C7Si in P-43m, #215 by DFT (PBEsol) → bulk modulus 349 GPa
MgZn2O3 in P3m1 by PBEsol+D3 → electron effective mass 0.20 m_e
rutile O2Sn, +3% biaxial strain in the (001) plane by PET-MAD-S 1.6 (machine-learned potential) → lowest optical phonon at the zone centre (negative if imaginary) 111.0 cm⁻¹
Zr4CP4 in I4/mmm, +1.5% biaxial strain in the (001) plane, other dimensions held by DFT (PBEsol) → lowest optical phonon at the zone centre (negative if imaginary) 35.38 cm⁻¹
HgPbS2 in R-3m, #166 by DFT (PBEsol) → formation energy -0.3 eV/atom
Au5Cu3Sn8 in C2/m, #12 by MACE-MPA-0 (machine-learned potential) → lowest optical phonon at the zone centre (negative if imaginary) 26.20 cm⁻¹
ordered Hf0.5Zr0.5O2 in I-4m2, #119 by DFT (PBE) → theoretical smallest direct gap 4.314 eV
MoTe2, sheet, +2.4% biaxial strain in its plane by DFT (r2SCAN) → energy relative to the unstrained cell 13.45 meV/atom, mean in-plane stress, positive in tension 2.396 N/m
sphalerite-type CdSe by PET-OMAD-S+D3(BJ) (machine-learned potential) → volume 27 Å³/atom [experimental value: CdSe (P63mc): volume = 28.05 Å³/atom (diffraction)]
Hf3ZrO8 in P1 by HSE06@PBE → theoretical smallest direct gap 5.871 eV
ordered GeS0.125Se0.875 in Cm, #8, -2.25% uniaxial strain along [010], other dimensions held by DFT-LDA (remark: doubtful) → hole mass (harmonic mean over directions) 0.361 m_e
Br4CoPd, atomically thin sheet by DFT (PBEsol) → work function 5.4 eV
HfRh3 in Pm-3m by DFT (PBE) → volume 15 Å³/atom [experimental value: volume = 14.96 Å³/atom (diffraction)]
PtPd3SiGe3 in Pm by DFT-LDA → density of states within about 0.2 eV of the Fermi level 0.267 states/eV per atom
rock-salt RbI in Fm-3m, at 0.5 GPa by GW (G₀W₀@LDA) → theoretical smallest direct gap 5.933 eV [experimental value: RbI (rocksalt, Fm-3m) at ambient pressure: band gap = 6.1 eV]
AlGa2N3 in P-3m1, #164, at 8 GPa by DFT (r2SCAN) (remark: doubtful) → hole mass (harmonic mean over directions) 0.729 m_e